Calculations on WAsI [P-6m2] (at 3 GPa) with PBE+D3(BJ) yield a change in volume of -3.331 %. With DFT (PBEsol), we obtain for Ga5AlN5Sb [#156] (remark: without LO-TO splitting) a top optical phonon of 760 cm-1. With r2SCAN+SOC, we obtain for a 2D form of ordered ZrS1.5Se0.5 an electron affinity of 5.25 eV. Calculations on TiZr2Ta5Si4 [#35] with DFT (r2SCAN) yield an energy of formation of -0.66 eV/atom. Calculations on FeCoPdNi [Pmmm] with PET-OMat-S (machine-learned potential) yield a shear modulus (Hill average) of 83.12 GPa, a Young's modulus (Hill average) of 216.0 GPa, a Poisson's ratio (Hill average) of 0.299, a longitudinal speed of sound in a polycrystal of 5.544 km/s, a transverse speed of sound in a polycrystal of 2.966 km/s and an elastic Debye temperature of 427.3 K. With Tersoff (force field), we obtain for ordered Ge0.75Si0.25 [#115] (uniaxial strain ∥ [100]: +0.75%) a volume of 22.0 Å³/atom. Calculations on CuPdSn [#139] with PET-OMat-S (machine-learned potential) yield a lowest optical phonon at the zone centre (negative if imaginary) of 77.14 cm⁻¹. With CHGNet 0.3.0 (machine-learned potential), we obtain for Heusler FeCo2Ge [#225] (under 5 GPa) a volume of 11.5 Å³/atom. With DFT (PBE), we obtain for tetragonal lead titanate (+1% equibiaxial strain in (110)) a strain normal to the (110) plane of -0.386 %. With hybrid DFT (HSE06), we obtain for cesium cadmium triiodide [#221] a calculated band gap of 0.59 eV. With SevenNet-0+D3(BJ) (machine-learned potential), we obtain for ordered Al0.5In1.5O3 [#146] a volume of 11.8 Å³/atom. With DFT (PBEsol), we obtain for YLuO3 [#156] a calculated smallest direct gap of 4.204 eV. With RPBE, we obtain for Ga3ScAl2N6 [P31m] a calculated smallest direct gap of 2.853 eV. Calculations on pyrite-type platinum diantimonide with PET-MAD-S 1.6 (machine-learned potential) yield an energy of formation of -0.52 eV/atom. Experimentally, it has a formation enthalpy of -159.6 kJ/mol, or -0.5514 eV/atom (powder, high-temperature direct synthesis calorimetry). Calculations on indium monoselenide [#58] (keeping the InS lattice) with DFT (PBEsol) yield a mean distance to the nearest neighbour of 2.592 Å and a mean distance from the Se site to its 3 nearest neighbours of 2.655 Å. With optB88-vdW, we obtain for antimony telluride [#62] (remark: doubtful: it includes the strain energy of another functional's geometry) an energy of formation of -0.03 eV/atom. Experimentally, Sb2Te3 (rhombohedral, R-3m) has a formation enthalpy of -56.5 kJ/mol (298 K). With DFT (r2SCAN), we obtain for VNbO4 [#65] (under 8 GPa) a net moment of 0.31 μB/atom. Calculations on Ca2ZrSnO6 [#225] with vdW-DF-C09 (remark: doubtful: it includes the strain energy of another functional's geometry) yield an energy of formation of -2.89 eV/atom. With PBE+U, we obtain for magnesium orthogermanate [#164] a hole mass (harmonic mean over directions) of 4.746 m_e. With hybrid DFT (HSE06), we obtain for NaVO2 [#166] (remark: not the ground state) a net moment of 0.50 μB/atom. With PBE+U, we obtain for Cs2KMn2F9 [#194] an energy of formation of -2.88 eV/atom. Calculations on wurtzite cadmium sulfide [#186] with DFT (r2SCAN) yield a volume of 25.3 Å³/atom. When it is measured, the volume is 25.12 Å³/atom (diffraction). Calculations on L10 NiFe [P4/mmm] with DFT (PBEsol) yield a volume of 10.8 Å³/atom. Experiment gives it a volume of 11.49 Å³/atom (diffraction). With RPBE, we obtain for ordered Sc0.75In0.25N [#221] a volume of 12.2 Å³/atom.